Calculated properties

Crystal & Symmetry & Method & Result & measured \\
\hline
SrLa$_2$AlO (strontium lanthanum aluminum oxide) & P4/mmm, #123 & DFT-r2SCAN & lattice constant a 5.064 Å; cell length c 5.081 Å & - \\
ZrRh$_3$B (zirconium rhodium boride) & Pm-3m, #221 & DFT-r2SCAN & lattice constant a 4.110 Å & a = 4.094 Å (polycrystal) \\